[GGA-PBE] YAlGe (100) in Cmcm, orthorhombic, 6.1 Å thick film: D(E) averaged from about 0.2 eV below to about 0.2 eV above EF = 0.480 states/eV per atom
[DFT-LDA] karrooite (magnesium dititanate) in Cmcm, orthorhombic: ΔEf = -3.4 eV per atom; vs lab value: formation enthalpy = -2508.1 kJ/mol (298 K)
[MACE-MPA-0 (machine-learned potential)] GeSc2SeTe3 (100) in Imm2, orthorhombic, 8.7 Å thick film: specific surface energy = 0.2 J/m²
[r²SCAN] Cs2InBiBr4Cl2 in I4/mmm, tetragonal (remark: doubtful: it includes the strain energy of another functional's geometry): mixing enthalpy with respect to Fm-3m Cs2InBiCl6 and Fm-3m Cs2InBiBr6 = 1.497 meV atom⁻¹
[GGA-PBE] epsilon-molybdic oxide, nanosheet, 2 ML: CBM depth below vacuum = 6.8 eV; vs lab value: MoO3 (Pnma): electron affinity = 6.4 eV
[GGA-PBEsol] GaBAl2N2P2 in Pm, monoclinic: Vickers hardness HV from an empirical formula = 11.05 GPa, longitudinal sound speed in the polycrystalline material = 8.236 km/s, speed of sound (shear waves, polycrystal) = 4.555 km/s, θD^el = 639.1 K
[GGA-PBEsol] IrCo6 in R-3, (10-11) surface, 8.3 Å film: D(E) averaged from about 0.2 eV below to about 0.2 eV above EF = 1.344 states/eV per atom, spin polarization near the Fermi level = -43.54 %, maximum atom-resolved spin moment = 1.951 Bohr magnetons
[r2SCAN+rVV10] ordered Hf0.5Ti0.5H2 in R-3m, rhombohedral, Fe-on-Ti substitution, site fraction 1/4: D(E) averaged from about 0.4 eV below to about 0.4 eV above EF = 0.395 states/eV per atom
[HSE06@PBE] phenacite-type germanium(IV) nitride (0001), 7.7 Å thick film: CBM depth below vacuum = 4.7 eV
[DFT-LDA] K2Sb2HfS6 in P-3, trigonal, neutral interstitial Sb, pure-element reservoirs, 33-atom supercell (remark: doubtful: it includes the strain energy of another functional's geometry): defect formation enthalpy ΔHf = 1.9 eV
[GGA-PBE] β-InGaO3, Ge-on-Ga substitution, site fraction 1/6: substitution energy = 1.3 eV
[r2SCAN+rVV10] 6R-TaS2 in R3m, neutral S vacancy (site 3 of 4), 24-atom cell: average outward displacement of the defect's nearest neighbors = -0.046 Å, maximum atomic displacement in the host lattice = 0.078 Å
[WC] zinc-blende boron antimonide (110), 9.2 Å thick film (remark: doubtful: it includes the strain energy of another functional's geometry): specific surface energy = 1.4 J/m²
[PET-OMat-S (machine-learned potential)] Cd3HgTe4 in Cm, (010) surface, 6.9 Å film: specific surface energy = 0.1 J/m²
[GGA-PBEsol] GaB4P5 in Cm, monoclinic, Zn-on-B substitution (site 2 of 4), site fraction 1/12: cell parameter a = 11.14 Å, lattice constant b = 3.303 Å, unit-cell edge length c = 8.301 Å, average distance from the dopant site to its 4 nearest neighbors = 2.220 Å, change in cell volume per atom = 3.255 %
[r²SCAN] rutile (titania), (001) facet, 7.4 Å thick film: ionization potential (IP) = 5.9 eV; vs lab value: ionisation energy = 7.57 eV (single crystal, (001) face, UPS work function plus XPS valence-band edge)
[DFT-LDA] ordered Ge0.75Si0.25 in P3m1, trigonal, B-on-Si substitution (site 1 of 2), site fraction 1/8: calculated occupied-unoccupied gap = 0.000 eV
[r2SCAN+SOC] 1T-TiSSe, nanosheet, 2 ML: electronic density of states at the Fermi level N(EF) = 0.147 states/eV per atom
[rVV10] ordered Al0.25In0.75Se in P1, triclinic: V/N = 27 A^3/atom
[HSE] Al2Si2O7, (001)-cut slab, slab thickness of about 9 Å, surface indexed in the ordered cell: calculated band gap = 6.5 eV
[GGA-PBE] antimony arsenide in R3m, rhombohedral: mixing enthalpy (reference states: Sb and As, both in space group R-3m) = -11.17 meV atom⁻¹
[PBE+D3(BJ)] MgCdSSe in P3m1, (11-20) surface, 16.7 Å film: calculated band gap = 2.2 eV
[DFT-LDA] K2HgO2 in I4/mmm, tetragonal (remark: doubtful: it includes the strain energy of another functional's geometry): ΔEf = -1.3 eV per atom
[GGA-PBEsol] L12 Fe3Ni (111) in Pm-3m, cubic, 8.0 Å thick film: work function Φ = 5.1 eV
[GGA-PBEsol] HfTaNbC3 (010) in Imm2, orthorhombic, 6.7 Å thick film: work function Φ = 3.4 eV
[GGA-PBEsol] Ti3CrCN3 (010) in Cm, monoclinic, 7.5 Å thick film: specific surface energy = 3.0 J/m²
[MACE-MPA-0 (machine-learned potential)] Rb3TaO8 in I-42m, tetragonal: V/N = 18 A^3/atom; vs lab value: volume = 16.76 Å³/atom (diffraction)
[SCAN] YN, (001) film, about 15 Å thick: calculated band gap = 0.5 eV
[GGA-PBEsol] Li4NiPdAs4 (100) in C2/m, monoclinic, 18.9 Å thick film: mean nearest-neighbour distance = 2.515 Å, slab thickness between the outermost nuclei = 17.10 Å, shortest interatomic distance d_min = 2.371 Å
[GGA-PBE] B20 osmium monosilicide (001), 7.1 Å thick film (remark: doubtful: it includes the strain energy of another functional's geometry): specific surface energy = 2.5 J/m²
[MACE-MPA-0 (machine-learned potential)] InGaScAlO6 in Cm, monoclinic: highest Γ-point phonon frequency of the simulation cell = 703.8 cm⁻¹
[GGA-PBEsol] Si5C (100) in Imm2, orthorhombic, 3.5 Å thick film: calculated band gap = 0.8 eV